Task: estimate the DFT (LDA) result for NaLi₂P (sodium lithium phosphide) [Fm3̄m, No. 225].
Answer: direction-averaged hole mass mh (harmonic mean) 0.353 m_0, shear modulus (VRH average) 33.14 GPa, aggregate Young's modulus Y (VRH) 79.63 GPa, second-order elastic constant C11 79.87 GPa and second-order elastic constant C12 26.74 GPa

Q: What does DFT-PBEsol give for Ag2CuIn [I-4m2] (on the lattice of Ag2CuAl)?
A: The electronic density of states near the Fermi level (within about 0.2 eV) is 0.291 states/eV per atom, the direction-averaged Drude plasma frequency is 8.605 eV, the Drude ħω_p (ab-plane component) is 8.890 eV, the Drude plasma frequency for light polarized along c is 8.006 eV, the ρ0λ averaged over transport directions is 8.542 10⁻¹⁶ Ω m² and the basal-plane ρλ is 8.110 10⁻¹⁶ Ω m².

Task: estimate the DFT-PBEsol result for TaV₂CN₂ [P3m1, No. 156].
Answer: bulk modulus 331 GPa

Q: What does vdW-DF-C09 give for InBPSb [R3m] (+1.5% biaxial strain in the (0001) plane)?
A: The volume is 23 A^3/atom.

Task: estimate the PET-OMAD-S (machine-learned potential) result for ZrHfN₂ (zirconium hafnium nitride) [R3̄m, No. 166].
Answer: formation enthalpy -2.0 eV per atom

Q: What does HSE06@PBE give for AlBN₂ [P3m1, No. 156] ([11̄00] axis strained uniaxially by -1.5%)?
A: The theoretical Eg (direct) is 6.555 eV.

Task: estimate the MACE-MPA-0 (machine-learned potential) result for the Sr-Cd compound SrCd [Pm3̄m, No. 221].
Answer: volume 34 A^3/atom
Experimentally, it has a volume of 32.07 Å³/atom (diffraction).

Q: What does MACE-MPA-0 (machine-learned potential) give for WMoCSi [P3m1, No. 156]?
A: The formation enthalpy is -0.1 eV per atom.

Task: estimate the DFT-r2SCAN result for cubic hafnium monoboride.
Answer: volume 14 A^3/atom

Q: What does DFT-PBEsol give for Ti₃AlB (titanium aluminum boride) [Pm3̄m, No. 221]?
A: The volume is 15 A^3/atom.

Task: estimate the DFT-r2SCAN result for cubic strontium fluoride (biaxially strained by +0.75% in the (110) plane) (remark: doubtful).
Answer: direction-averaged hole mass mh (harmonic mean) 2.253 m_0

Task: estimate the DFT-PBEsol result for GaAl₂N₃ (gallium aluminum nitride) [I4/mmm, No. 139] (biaxially strained by -1.5% in the (100) plane).
Answer: bulk modulus 281 GPa

Q: What does DFT-PBEsol give for Hg₂SSe [P3m1, No. 156]?
A: The shear modulus (VRH average) is 14.60 GPa, the aggregate Young's modulus Y (VRH) is 40.23 GPa, the second-order elastic constant C11 is 75.28 GPa, the second-order elastic constant C12 is 47.66 GPa, the second-order elastic constant C13 is 39.61 GPa and the second-order elastic constant C33 is 87.95 GPa.

Task: estimate the DFT-PBEsol result for rocksalt strontium telluride [Fm3̄m, No. 225] (biaxially strained by +2.4% in the (110) plane).
Answer: theoretical Eg (direct) 2.170 eV
Measurements on unstrained SrTe (Fm-3m) find a smallest direct gap of 3.6 eV (optical spectroscopy).

Task: estimate the HSE03 result for wurtzite boron phosphide.
Answer: theoretical Eg (direct) 3.432 eV
Experiment gives BP (F-43m) a smallest direct gap of 4.25 eV (film, photo- and electroreflectance).

Q: What does TPSS give for BaSn [Cmcm]?
A: The electronic density of states near the Fermi level (within about 0.2 eV) is 0.444 states/eV per atom and the average Fermi velocity is 2.953 10⁵ m/s.

Q: What does DFT-PBEsol give for the Li-Ca compound LiCa [P4/mmm, No. 123]?
A: The mass per unit volume is 1.280 g/cm^3, the nearest-neighbor distance averaged over all atoms is 3.409 Å, the mean separation ⟨d⟩ between calcium and its 12 closest neighbors is 3.585 Å and the mean separation ⟨d⟩ between lithium and its 12 closest neighbors is 3.585 Å.

Q: What does DFT-r2SCAN give for WVC₂ (tungsten vanadium carbide) [P3̄m1, No. 164]?
A: The lowest Γ-point phonon frequency excluding acoustic modes (imaginary reported as negative) is 188.4 1/cm, the phonon-limited basal-plane resistivity at 300 K is 31.92 μΩ cm, the c-axis resistivity due to electron-phonon scattering at 300 K is 29.62 μΩ cm, the e-ph coupling constant is 0.726 and the electron mean free path at 300 K is 2.753 nm.

Q: What does DFT-PBEsol give for the Pt-Au compound PtAu [R3̄m, No. 166]?
A: The basal-plane ρλ is 7.183 10⁻¹⁶ Ω m² and the ρλ along the c-axis is 10.82 10⁻¹⁶ Ω m².

Task: estimate the DFT (LDA) result for YAlN₂ (yttrium aluminum nitride) [P3m1, No. 156] (biaxially strained by -3% in the (0001) plane).
Answer: electron band mass 0.28 m_0

Task: estimate the DFT-PBEsol result for In3GaAs4 [P-4m2].
Answer: bulk modulus 58 GPa

Q: What does MACE-MPA-0 (machine-learned potential) give for In2NP [P-4m2]?
A: The volume is 20 A^3/atom.

Q: What does DFT-PBEsol give for MgZnF4 [I41md]?
A: The shear modulus (VRH average) is 42.22 GPa, the aggregate Young's modulus Y (VRH) is 111.9 GPa, the frequency of the highest optical mode at Γ in the computed cell is 512.9 1/cm, the mixing enthalpy with respect to P42/mnm MgF₂ and P42/mnm ZnF₂ is 1.542 meV per atom, the VRH Poisson's ratio is 0.325 and the polycrystalline P-wave velocity is 6.330 km s⁻¹.

Task: estimate the DFT (LDA) result for rock-salt AgCl [Fm-3m].
Answer: volume 19 A^3/atom
In experiments on it, the volume is 21.33 Å³/atom (diffraction).

Task: estimate the DFT-PBEsol result for α-tin [Fd3̄m, No. 227] (biaxially strained by -1% in the (001) plane).
Answer: bulk modulus 44 GPa
When unstrained Sn (α (diamond cubic), Fd-3m) is measured, the bulk modulus is 42.6 GPa.

Task: estimate the DFT-PBEsol result for YTaO₄ (yttrium tantalate) [I4̄m2, No. 119].
Answer: unit cell dimension a 3.987 Å, c-axis lattice parameter 11.01 Å, mass per unit volume 6.333 g/cm^3 and nearest-neighbor distance averaged over all atoms 2.011 Å
When YTaO4 (phase not stated) is measured, the density is 7.5 g/cm³ (Nb-activated phosphor).

Task: estimate the TASK result for delafossite ScCuO₂ [R3̄m, No. 166] (remark: doubtful).
Answer: direction-averaged hole mass mh (harmonic mean) 1.002 m_0

Q: What does DFT-PBEsol give for hcp cadmium [P6₃/mmc, No. 194]?
A: The mass per unit volume is 8.885 g/cm^3, the nearest-neighbor distance averaged over all atoms is 2.971 Å, the unit cell dimension a is 2.971 Å, the c-axis lattice parameter is 5.496 Å and the average nearest-neighbor distance at the 12-coordinate Cd site is 3.105 Å.
When Cd (P63/mmc) is measured, the density is 8.642 g/cm³ (hcp, 298 K, X-ray) and a = 2.979, c = 5.617 Å (hcp, 298 K).

Q: What does LDA (VWN) give for half-Heusler TaCoSn [F4̄3m, No. 216]?
A: The direction-averaged hole mass mh (harmonic mean) is 1.215 m_0.

Task: estimate the rSCAN result for InW3 [Fm-3m] (remark: doubtful: it includes the strain energy of another functional's geometry).
Answer: ΔH_mix from the Im3̄m end members W and In 550.3 meV per atom

Q: What does DFT-r2SCAN give for B2 YCu?
A: The electronic density of states near the Fermi level (within about 0.2 eV) is 0.541 states/eV per atom, the average Fermi velocity is 6.390 10⁵ m/s, the direction-averaged Drude plasma frequency is 5.346 eV and the ρ0λ averaged over transport directions is 11.33 10⁻¹⁶ Ω m².

Task: estimate the DFT-PBEsol result for GaAl₃N₄ (gallium aluminum nitride) [I4̄2m, No. 121].
Answer: theoretical Eg (direct) 3.287 eV
In the lab, Al0.75Ga0.25N (alloy, wurtzite, P63mc) shows a band gap of 5.25 eV (film, 300 K, deep-UV photoluminescence).